First-principles data

compound; space group; functional; atomic volume [Å^3/atom]; experiment
Cu4ScZr3; P4/mmm; DFT (r2SCAN); 17.2; -
AlGaHf4N2; P2/m; DFT-PBEsol; 15.3; -
Au5Ag; P-62m; DFT-PBEsol; 17.0; -
O2PdRh; R-3m; DFT (r2SCAN); 12.1; -
Ge2Mg4PdPt; P-6m2; DFT (r2SCAN); 17.7; -
tetragonal O3SrZr; I4/mcm; DFT (r2SCAN); 14.0; O3SrZr (Pnma): volume 13.79 Å³/atom (diffraction)
BaHfWN4; P21/m; DFT-PBEsol; 16.5; -
MoW3Pt8; Immm; EAM (force field); 16.5; -
As2HgK2Na2; R-3m; DFT (r2SCAN); 33.4; -
Na2ScSbS4; P2/m; MACE-MPA-0+D3(BJ) (machine-learned potential); 20.8; -
Hf3ZrNi4Ga2Sb2; C2; DFT-PBEsol; 17.4; -
BiIn3Te6; P21/m; rVV10; 34.3; -
RbKCd2P2; P-3m1; hybrid DFT (HSE06); 29.3; -
BaSbTl; P63mc; hybrid DFT (HSE06); 38.9; -
Ta5W; P4/mmm; PET-OMat-S (machine-learned potential); 17.9; -
InSnY; P3m1; DFT-PBEsol; 26.0; -
Ca2Ge2P2PdRh3; C2; DFT (r2SCAN); 17.0; -
Ag5Al4; I4/mmm; PET-OMat-S (machine-learned potential); 16.9; -
BiO2Sc2; I4/mmm; WC; 16.9; -
CaO3Pd; P6322; DFT (r2SCAN); 13.5; -
Ti2Ir3Sn2; R3m; DFT-PBEsol; 17.1; -
tetragonal scheelite BiO4V; -; PET-MAD-S 1.6 (machine-learned potential); 12.7; BiO4V (Pbcn): volume 13.51 Å³/atom (diffraction)
AuTe4Y5; I4/m; DFT-PBEsol; 27.6; -
O6Ta2Zn; Imm2; hybrid DFT (HSE06); 12.1; O6Ta2Zn (Pbcn): volume 11.32 Å³/atom (diffraction)